Calculated properties

LaZnKH$_{6}$ in P3m1 was studied in GGA-PBEsol (remark: without LO-TO splitting), where its top zone-centre optical mode equals 1306 cm-1.
Within SevenNet-l3i5 (machine-learned potential), Hf$_{3}$ZrSi$_{8}$ in C222 (remark: without LO-TO splitting) is found to have a top zone-centre optical mode of 354 cm-1.
Within SevenNet-0+D3(BJ) (machine-learned potential), BiVC2 in P63mc (+2.4% biaxial strain in the (0001) plane, other dimensions held) (remark: doubtful: it relaxed to a cell whose proportions differ from the given one's by over 8%; without LO-TO splitting) is found to have a top zone-centre optical mode of 777 cm-1.
Within PET-OMAD-S (machine-learned potential), Sn in Cmcm (remark: without LO-TO splitting) is found to have a top zone-centre optical mode of 192 cm-1. Measurements on Sn (β-Sn, I41/amd) find a highest zone-centre phonon of 132.5 cm⁻¹ (Γ5 mode, neutron scattering).
Within PET-OMat-S (machine-learned potential), ReAuZn2 in P4/mmm (remark: without LO-TO splitting) is found to have a top zone-centre optical mode of 201 cm-1.
Within PET-OMat-S (machine-learned potential), TiAl2 in Cmmm (+2.25% uniaxial strain along [001]) (remark: without LO-TO splitting) is found to have a top zone-centre optical mode of 339 cm-1.
Within GGA-PBEsol, AlBP$_{2}$ in P$\bar{4}$m2 (remark: without LO-TO splitting) is found to have a top zone-centre optical mode of 666 cm-1.
Within GGA-PBEsol, TiMo3 in R-3m (remark: without LO-TO splitting) is found to have a top zone-centre optical mode of 281 cm-1.
TaWMo₂P₄ in #187 was studied in SevenNet-l3i5 (machine-learned potential) (remark: without LO-TO splitting), where its top zone-centre optical mode equals 461 cm-1.
Within GGA-PBEsol, Sn$_{2}$GeSiO$_{8}$ in P2/m (remark: without LO-TO splitting) is found to have a top zone-centre optical mode of 837 cm-1.
BiAlO$_{3}$ in R$\bar{3}$ was studied in MACE-MPA-0+D3(BJ) (machine-learned potential) (remark: without LO-TO splitting), where its top zone-centre optical mode equals 662 cm-1.
InGaTe2 in I4/mcm was studied in GGA-PBEsol (remark: without LO-TO splitting), where its top zone-centre optical mode equals 219 cm-1.
IrSn2 in Fm-3m (at 3 GPa) was studied in DFT-LDA (remark: without LO-TO splitting), where its top zone-centre optical mode equals 161 cm-1.
Within DFT-LDA, SnSi$_{3}$ in P3m1 (under uniaxial strain of +3.6% in the [1$\bar{1}$00] direction, other dimensions fixed) (remark: without LO-TO splitting) is found to have a top zone-centre optical mode of 457 cm-1.
monoclinic ZrO$_{2}$ in P2$_{1}$/c was studied in PET-OMat-S (machine-learned potential) (remark: without LO-TO splitting), where its top zone-centre optical mode equals 719 cm-1. In experiments on it, the highest zone-centre phonon is 757 cm⁻¹ (monoclinic, highest Raman-active mode, Raman spectroscopy).
Within PET-MAD-S 1.6 (machine-learned potential), MoTiN in I$\bar{4}$m2 (remark: without LO-TO splitting) is found to have a top zone-centre optical mode of 709 cm-1.
Within MACE-MPA-0 (machine-learned potential), InScN$_{2}$ in R$\bar{3}$m (-3% [0001] uniaxial strain) (remark: without LO-TO splitting) is found to have a top zone-centre optical mode of 506 cm-1.
Within GGA-PBE, HCdSCl in P6$_{3}$mc (remark: without LO-TO splitting) is found to have a top zone-centre optical mode of 2597 cm-1.
MgHgTe2 in R3m was studied in SevenNet-l3i5 (machine-learned potential) (remark: without LO-TO splitting), where its top zone-centre optical mode equals 227 cm-1.
Within PBE+D3(BJ), Al$_{2}$Ga$_{2}$Se$_{3}$S in P3m1 (1.5 GPa) (remark: without LO-TO splitting) is found to have a top zone-centre optical mode of 477 cm-1.
Pt$_{2}$GeSi in P4/mmm was studied in GGA-PBE (remark: without LO-TO splitting), where its top zone-centre optical mode equals 167 cm-1.
NiMo in P2/m was studied in SevenNet-l3i5 (machine-learned potential) (remark: without LO-TO splitting), where its top zone-centre optical mode equals 267 cm-1.
lithium nitrate in No. 167 was studied in GGA-PBEsol (remark: without LO-TO splitting), where its top zone-centre optical mode equals 1409 cm-1. When it is measured, the highest zone-centre phonon is 1385 cm⁻¹ (single crystal, polarized Raman spectroscopy).
cubic NbC was studied in optB86b-vdW (remark: without LO-TO splitting), where its top zone-centre optical mode equals 531 cm-1. Measurements on NbC (Fm-3m) find a zone-centre TO phonon of 17 THz, or 567 cm⁻¹ (zone-centre optical mode, TO and LO not distinguished).